Q: What does PET-OMat-S (machine-learned potential) give for SnCSi14 (space group P-42m)?
A: The heat of formation is 0.1 eV atom⁻¹.

Q: What does DFT (PBE) give for hexagonal HfB2 (ε = +3% along [0001], all other strain components zero)?
A: The density of states N(E) averaged over approximately EF ± 0.2 eV is 0.097 states/eV per atom, the total energy per atom referenced to zero strain is 11.49 meV per atom and the longitudinal stress in uniaxial tension (+) or compression (−) is 12.38 GPa.

Q: What does DFT (PBE) give for Mg2Zn2S2SeTe (space group P1)?
A: The volume is 25 Å^3/atom.

Q: What does DFT (PBEsol) give for La11Ni4In9 (space group Cmmm) (sheared by +3.38% between the [001] and [010] axes)?
A: The average nearest-neighbor distance is 2.974 Å, the min. In–1NN distance is 2.938 Å and the longest In bond length in the first coordination shell is 3.782 Å.

Task: estimate the DFT (PBE) result for HfZrTiN3 (space group P-6m2) (+0.5% biaxial strain in the (0001) plane).
Answer: lattice parameter a 3.120 Å, lattice constant c 16.04 Å, mass per unit volume 8.832 g/cm³, average nearest-neighbor distance 2.229 Å, min. Ti–1NN distance 2.200 Å and longest Ti bond length in the first coordination shell 2.205 Å

Q: What does TPSS give for FeCoPdNi (space group Pmmm)?
A: The density of states N(E) averaged over approximately EF ± 0.2 eV is 0.530 states/eV per atom, the ⟨vF⟩ is 4.437 10⁵ m/s, the spin polarization near the Fermi level is -43.71 % and the largest on-site spin moment is 2.894 μ_B.

Task: estimate the DFT (r2SCAN) result for NiAs-type CrSb ([11-20] axis strained uniaxially by +2%).
Answer: density of states N(E) averaged over approximately EF ± 0.2 eV 0.418 states/eV per atom, ⟨vF⟩ 5.075 10⁵ m/s, spin polarization near the Fermi level 70.42 % and largest on-site spin moment 3.351 μ_B
As measured, unstrained CrSb (P63/mmc) has an ordered moment of 2.5 μB (for Cr, 5 K, neutron powder diffraction).

Task: estimate the DFT (r2SCAN) result for Rb2Ag4Co2O5 (space group P21/c).
Answer: net magnetization 0.0 μ_B/atom

Task: estimate the GFN1-xTB (tight binding) result for SnSi3 (space group R3m) (remark: without LO-TO splitting).
Answer: highest phonon wavenumber at q = 0 (without LO–TO splitting) 458 cm-1

Task: estimate the SCAN result for AgCd2GaS4 (space group Pmn21) (remark: doubtful: the cell isn't fully relaxed).
Answer: hole effective mass (harmonic mean over directions) 0.492 m_0

Task: estimate the SevenNet-l3i5+D3(BJ) (machine-learned potential) result for Ba7CaHf8O24 (space group Pm-3m) (remark: without LO-TO splitting).
Answer: highest phonon wavenumber at q = 0 (without LO–TO splitting) 818 cm-1

Task: estimate the DFT (PBEsol) result for Zr2TaNbN4 (space group Pmm2) (+2% biaxial strain in the (001) plane).
Answer: volume 11 Å^3/atom

Task: estimate the PBEsol+D3(BJ) result for Ca2SrP2O8 (space group R-3m) ([0001] axis strained uniaxially by +3.6%).
Answer: total energy per atom referenced to zero strain 9.145 meV per atom and longitudinal stress in uniaxial tension (+) or compression (−) 6.881 GPa

Q: What does PBE+D3(BJ) give for MgZn6O7 (space group Imm2)?
A: The bulk elastic modulus is 146 GPa.

Q: What does r²SCAN+rVV10 give for SnGeSe2 (space group P4mm)?
A: The lattice parameter a is 4.967 Å, the lattice constant c is 4.219 Å, the mass per unit volume is 5.572 g/cm³ and the average nearest-neighbor distance is 2.723 Å.

Q: What does GW (G₀W₀@PBE) give for SrFI (space group P4/nmm)?
A: The calculated bandgap is 6.6 eV.

Task: estimate the PET-MAD-S 1.6 (machine-learned potential) result for Ti2NbVSi8 (space group C222) (sheared by +2.25% between the [010] and [100] axes).
Answer: total energy per atom referenced to zero strain 2.272 meV per atom and shearing stress 2.447 GPa

Q: What does DFT (PBE) give for Pd3Nb2S8 (space group Pbam)?
A: The calculated min. direct gap is 0.872 eV.

Task: estimate the rev-vdW-DF2 result for CrNiAs2Se6 (space group C2) (at p = 2 GPa).
Answer: lattice parameter a 6.429 Å, cell length b 11.12 Å, lattice constant c 6.192 Å, mass per unit volume 5.835 g/cm³, average nearest-neighbor distance 2.443 Å and min. Ni–1NN distance 2.403 Å

Task: estimate the DFT (PBEsol) result for Sr2ZrRuO6 (space group I4/m) (remark: doubtful: it includes the strain energy of another functional's geometry).
Answer: heat of formation -2.7 eV atom⁻¹

Task: estimate the MACE-MPA-0 (machine-learned potential) result for a two-dimensional structure of BN (in-plane strain: -0.75%, biaxial).
Answer: total energy per atom referenced to zero strain 2.574 meV per atom and mean in-plane 2D stress (positive = tensile) -2.060 N/m

Task: estimate the LDA (VWN) result for Co3NiCu3Hg (space group P-6m2).
Answer: net magnetization 0.6 μ_B/atom

Task: estimate the rSCAN result for Cu3PS4 (space group Pc) (remark: doubtful: it includes the strain energy of another functional's geometry).
Answer: energy relative to the Pmn21 ordering 148.1 meV per atom

Task: estimate the hybrid DFT (HSE06) result for YScInN3 (space group P3m1).
Answer: calculated min. direct gap 3.194 eV

Q: What does DFT (PBE) give for Ag6STeI2 (space group C2) (ε = -2.25% along [001], all other strain components zero)?
A: The hole effective mass (harmonic mean over directions) is 0.791 m_0, the total energy per atom referenced to zero strain is 2.327 meV per atom and the longitudinal stress in uniaxial tension (+) or compression (−) is -1.224 GPa.

Q: What does DFT (r2SCAN) give for YSc4InN6 (space group Cm)?
A: The volume is 12 Å^3/atom.

Task: estimate the DFT (PBE) result for TiGeO4 (space group Cmmm).
Answer: heat of formation -2.3 eV atom⁻¹

Q: What does DFT (PBE) give for FeNi3 (space group Cmmm)?
A: The density of states N(E) averaged over approximately EF ± 0.2 eV is 1.020 states/eV per atom, the spin polarization near the Fermi level is -68.46 % and the largest on-site spin moment is 2.674 μ_B.
Experiment gives FeNi3 (Cu3Au type, Pm-3m) an ordered moment of 2.97 μB (for Fe, ordered, neutron diffraction).

Task: estimate the PET-OMat-S (machine-learned potential) result for HgSnSe2 (space group R-3m).
Answer: C44 4.06 GPa, VRH Poisson's ratio 0.440, vL (polycrystal) 2.762 km/s, vt (polycrystal) 0.906 km/s and θD from elastic constants 103.5 K

Task: estimate the DFT (r2SCAN) result for Zn3S2Te (space group I-4m2).
Answer: lowest zone-centre optic mode frequency (negative when imaginary) 63.41 cm-1

Q: What does PET-OMAD-S (machine-learned potential) give for Cd2Zn2S3Se (space group P3m1)?
A: The C44 is 17.29 GPa.

Task: estimate the DFT (LDA) result for Ta2O5 (space group I4/mmm).
Answer: lattice parameter a 5.215 Å, lattice constant c 9.540 Å, mass per unit volume 5.656 g/cm³ and average nearest-neighbor distance 1.897 Å
In experiments on Ta2O5 (phase not stated), the density is 8.2 g/cm³ (given as specific gravity).